{"formula": "Mn3Pd3Si2Ge", "sg": "No. 174", "xc": "WC", "DOS near E_F (about ±0.4 eV) [states/eV per atom]": 0.453, "electron spin polarization in an energy window around E_F [%]": -54.25, "maximum site-projected spin moment [μ_B]": 3.175}
{"formula": "B2 YZn", "sg": "Pm-3m", "case": "Hg substituting for Zn, 1 in 16", "xc": "PBEsol", "DOS near E_F (about ±0.4 eV) [states/eV per atom]": 0.901}
{"formula": "Ge3C", "sg": "P63mc", "case": "neutral Ge vacancy (next to 1 C), 32-atom cell", "xc": "PBEsol", "remark": "doubtful", "DOS near E_F (about ±0.4 eV) [states/eV per atom]": 0.208}
{"formula": "lanthanum cobalt copper silicide LaCoCuSi2", "sg": "No. 119", "xc": "PBEsol", "DOS near E_F (about ±0.4 eV) [states/eV per atom]": 0.727, "electron spin polarization in an energy window around E_F [%]": -19.13, "maximum site-projected spin moment [μ_B]": 0.540}
{"formula": "HfZr intermetallic", "sg": "No. 166", "xc": "WC", "DOS near E_F (about ±0.4 eV) [states/eV per atom]": 1.512}
{"formula": "Cr3Fe3Ir2 intermetallic", "sg": "No. 187", "case": "platinum on the iron site, 1 out of 9", "xc": "LDA", "DOS near E_F (about ±0.4 eV) [states/eV per atom]": 1.020}
{"formula": "PdTe2", "sg": "C2/m", "xc": "PBE", "DOS near E_F (about ±0.4 eV) [states/eV per atom]": 0.494, "unscreened plasma energy averaged over polarisation directions [eV]": 5.415, "orientationally averaged ρλ figure of merit [10⁻¹⁶ Ω m²]": 13.44, "measured": "PdTe2 (P-3m1): plasma energy 4.5 eV (in the basal plane, 10 K, infrared reflectivity)"}
{"formula": "Hf4CN3", "sg": "No. 12", "xc": "AM05", "DOS near E_F (about ±0.4 eV) [states/eV per atom]": 0.261}
{"formula": "TiMoS2Se2", "sg": "P-6m2", "case": "neutral S-on-Mo antisite, 24-atom cell", "xc": "PBE+D3(BJ)", "DOS near E_F (about ±0.4 eV) [states/eV per atom]": 0.489}
{"formula": "MgLaTl", "sg": "P-62m", "xc": "LAK", "DOS near E_F (about ±0.4 eV) [states/eV per atom]": 0.367}
{"formula": "C11b NbSi2", "case": "germanium on the silicon site, 1 out of 18", "xc": "PBEsol", "DOS near E_F (about ±0.4 eV) [states/eV per atom]": 0.340}
{"formula": "Nb2S3Se", "sg": "No. 156", "case": "neutral sulfur-site vacancy (site 4 of 6), supercell of 36 atoms", "xc": "PBE", "remark": "doubtful", "DOS near E_F (about ±0.4 eV) [states/eV per atom]": 0.623}